Computed values

PET-OMAD-S (machine-learned potential) predicts that Ca2ScNbO6 [P4/mmm] has a volume per atom of 12.7 Å^3/atom.
DFT (PBEsol) predicts that ordered SnGe1.5Si0.5N4 [Cm, #8] has a volume per atom of 10.8 Å^3/atom.
DFT (PBEsol) predicts that ordered Cd0.75Zn0.25S0.75Se0.25 [R3m, #160] has a volume per atom of 24.0 Å^3/atom.
DFT (PBE) predicts that ordered CuIn0.5Al0.5O2 [C2/m, #12] has a volume per atom of 12.4 Å^3/atom.
optB88-vdW predicts that Ge2SSe [P21/m] has a volume per atom of 24.1 Å^3/atom.
When unstrained InTe (Fm-3m) is measured, the volume is 29.22 Å³/atom (diffraction). DFT-LDA gives InTe [P63/mmc, #194] (+0.8% [11-20] uniaxial strain) a volume per atom of 33.8 Å^3/atom.
PET-OMat-S+D3(BJ) (machine-learned potential) gives ordered InTe0.375Se0.375S0.25 [P3m1, #156] (-2.4% [1-100] uniaxial strain) a volume per atom of 30.5 Å^3/atom.
In the lab, unstrained SiC (P3m1) shows a volume of 10.34 Å³/atom (diffraction). Tersoff (force field) gives 10H-SiC [P3m1] (+3.6% uniaxial strain along [1-100]) a volume per atom of 10.6 Å^3/atom.
In the lab, LaPd5 (P6/mmm) shows a volume of 17.97 Å³/atom (diffraction). PET-OMat-S (machine-learned potential) predicts that LaPd5 [P6/mmm] has a volume per atom of 18.8 Å^3/atom.
Experiment gives unstrained Cr2Te3 (P-31c) a volume of 24.27 Å³/atom (diffraction). MACE-MPA-0 (machine-learned potential) predicts that Cr2Te3 [R-3, #148] ((11-20)-plane biaxial strain: +0.5%) has a volume per atom of 25.9 Å^3/atom.
r2SCAN meta-GGA gives Be3AlPBi2 [P-6m2, #187] a volume per atom of 20.0 Å^3/atom.
DFT (PBE) gives SnCdSiGeO7 [P1, #1] a volume per atom of 12.9 Å^3/atom.
DFT (PBEsol) gives ZrHfPbBaO6 [Pmmm, #47] ((001)-plane biaxial strain: +3%) a volume per atom of 14.8 Å^3/atom.
DFT (PBEsol) predicts that ordered Sn0.125Ge0.875 [Cm, #8] ((001)-plane biaxial strain: -1%) has a volume per atom of 23.9 Å^3/atom.
PET-OMat-S (machine-learned potential) predicts that Ta3W2C5 [R-3m] has a volume per atom of 10.9 Å^3/atom.
PET-OMat-S (machine-learned potential) predicts that YAuTe2 [R3m, #160] has a volume per atom of 37.7 Å^3/atom.
SevenNet-l3i5 (machine-learned potential) gives Fe4Co3Ni [Pmm2] (-2% biaxial strain in the (010) plane) a volume per atom of 10.7 Å^3/atom.
PBE+D3(BJ) gives ordered In0.2Ga0.4Al0.4Sb [Imm2, #44] (6 GPa) a volume per atom of 27.5 Å^3/atom.
DFT (PBEsol) gives Al2GaInS5O [P1, #1] ((001)-plane biaxial strain: -1.5%) a volume per atom of 18.4 Å^3/atom.
When MnO2 (Pnma) is measured, the volume is 9.85 Å³/atom (diffraction). MACE-MPA-0 (machine-learned potential) gives ramsdellite MnO2 a volume per atom of 10.7 Å^3/atom.
GFN1-xTB (tight binding) predicts that cubic AlP has a volume per atom of 21.5 Å^3/atom.
rVV10 predicts that Hf3Zr2S3Se7 [P3m1] (+0.75% biaxial strain in the (0001) plane) has a volume per atom of 25.2 Å^3/atom.
DFT (PBEsol) predicts that Ge3CO8 [Cmmm, #65] has a volume per atom of 8.8 Å^3/atom.
DFT (PBE) gives MoTa [Cmmm, #65] ((100)-plane biaxial strain: +0.75%) a volume per atom of 17.1 Å^3/atom.
When PtFe (P4/mmm) is measured, the volume is 13.80 Å³/atom (diffraction). DFT (PBEsol) predicts that PtFe [Pm-3m, #221] (remark: not the ground state) has a volume per atom of 13.8 Å^3/atom.
When KI (Fm-3m) is measured, the volume is 43.78 Å³/atom (diffraction). PW91 predicts that CsCl-type KI has a volume per atom of 40.6 Å^3/atom.
As measured, Os (P63/mmc) has a volume of 13.99 Å³/atom (diffraction). DFT-LDA predicts that Os [P63/mmc, #194] has a volume per atom of 13.7 Å^3/atom.
In experiments on unstrained Ti2ThO6 (C2/m), the volume is 12.84 Å³/atom (diffraction). DFT (PBEsol) gives brannerite-type Ti2ThO6 (+1% [001] uniaxial strain) a volume per atom of 12.8 Å^3/atom.
rev-vdW-DF2 predicts that Sn2WZrS4 [P-6m2, #187] ((0001)-plane biaxial strain: +2.25%) has a volume per atom of 22.9 Å^3/atom.
Stillinger-Weber (force field) predicts that ordered Cd0.5Zn0.5Se0.5Te0.5 [R3m, #160] has a volume per atom of 28.1 Å^3/atom.
SevenNet-0 (machine-learned potential) gives ordered Sr0.5Ca0.5TaO3 [Amm2, #38] a volume per atom of 12.6 Å^3/atom.
MACE-MPA-0 (machine-learned potential) predicts that HfSnSi2O8 [Pm, #6] (Pm atomic arrangement with 22% mixed pairs) has a volume per atom of 10.2 Å^3/atom.